Computed values

## Nb3As in No. 223
DFT (PBEsol) results
electron-phonon resistivity at 300 K: 56 uOhm cm

## V2TaZrGe2 in No. 99
r2SCAN meta-GGA results
electron-phonon resistivity at 300 K: 27 uOhm cm

## V2AlC MAX phase in P63/mmc, -0.5% biaxial strain in the (10-10) plane
DFT (PBEsol) results
electron-phonon resistivity at 300 K: 16 uOhm cm
expt.: unstrained V2AlC (P63/mmc): resistivity 25 μΩ cm (300 K)

## Pd, uniaxial strain ∥ [110]: +2.4%
DFT (PBEsol) results
electron-phonon resistivity at 300 K: 8 uOhm cm
expt.: unstrained Pd (Fm-3m): resistivity 10.73 μΩ cm (polycrystal, 298 K)

## W2Ru5Ir in Amm2
DFT (PBEsol) results
electron-phonon resistivity at 300 K: 20 uOhm cm

## AlIn2 in No. 140
DFT (PBEsol) results
electron-phonon resistivity at 300 K: 10 uOhm cm

## MoW2VSi8 in No. 47
DFT (PBEsol) results
electron-phonon resistivity at 300 K: 24 uOhm cm

## BaAl2Zn2 in I4/mmm
DFT (PBEsol) results
electron-phonon resistivity at 300 K: 18 uOhm cm

## TiHfAu in P-3m1
r2SCAN meta-GGA results
remark: doubtful
electron-phonon resistivity at 300 K: 114 uOhm cm

## Al4NbTi3 in No. 12
r2SCAN meta-GGA results
electron-phonon resistivity at 300 K: 22 uOhm cm

## Ru2LaGe2 in No. 139
DFT (PBEsol) results
electron-phonon resistivity at 300 K: 17 uOhm cm

## RuCu5 in R32
DFT (PBEsol) results
electron-phonon resistivity at 300 K: 21 uOhm cm

## AlRu3Mo4 in No. 123
DFT (PBEsol) results
electron-phonon resistivity at 300 K: 26 uOhm cm

## BaAuMg2Si in I4mm, on the lattice of BaAuIn2Si
r2SCAN meta-GGA results
electron-phonon resistivity at 300 K: 20 uOhm cm

## Ti2B in R3m
DFT (PBEsol) results
electron-phonon resistivity at 300 K: 66 uOhm cm

## WNb in No. 65
DFT (PBEsol) results
electron-phonon resistivity at 300 K: 4 uOhm cm

## AlPd2Nb in No. 123
r2SCAN meta-GGA results
electron-phonon resistivity at 300 K: 16 uOhm cm

## L12 ScIr3 in Pm-3m
DFT (PBEsol) results
electron-phonon resistivity at 300 K: 19 uOhm cm

## MoHfB4 in No. 71
r2SCAN meta-GGA results
electron-phonon resistivity at 300 K: 17 uOhm cm

## Ga4InRhY in No. 123
DFT (PBEsol) results
electron-phonon resistivity at 300 K: 14 uOhm cm

## NiRuW2 in No. 123
DFT (PBEsol) results
electron-phonon resistivity at 300 K: 13 uOhm cm

## ordered Ba0.5Sr0.5Ga2 in No. 216
DFT (PBEsol) results
electron-phonon resistivity at 300 K: 35 uOhm cm

## BaRhSnGe2 in I4mm, on the lattice of BaNiSnGe2
r2SCAN meta-GGA results
electron-phonon resistivity at 300 K: 22 uOhm cm

## GaAgSrN in No. 129
r2SCAN meta-GGA results
electron-phonon resistivity at 300 K: 27 uOhm cm

## GaRu2P in No. 123
r2SCAN meta-GGA results
electron-phonon resistivity at 300 K: 7 uOhm cm

## Al4RhBaSi2 in No. 123
DFT (PBEsol) results
electron-phonon resistivity at 300 K: 25 uOhm cm

## AlIn2P2As in No. 164
r2SCAN meta-GGA results
electron-phonon resistivity at 300 K: 53 uOhm cm

## Zr2NbC2N in P-3m1
DFT (PBEsol) results
electron-phonon resistivity at 300 K: 20 uOhm cm

## In3NAsSb in No. 156, uniaxial strain ∥ [1-100]: -0.5%
r2SCAN meta-GGA results
remark: doubtful
electron-phonon resistivity at 300 K: 103 uOhm cm

## In3Mg in No. 221
r2SCAN meta-GGA results
electron-phonon resistivity at 300 K: 8 uOhm cm

## ZnPtMg in No. 38
DFT (PBEsol) results
electron-phonon resistivity at 300 K: 8 uOhm cm

## ZnNiIrNb in No. 119
DFT (PBEsol) results
remark: doubtful
electron-phonon resistivity at 300 K: 50 uOhm cm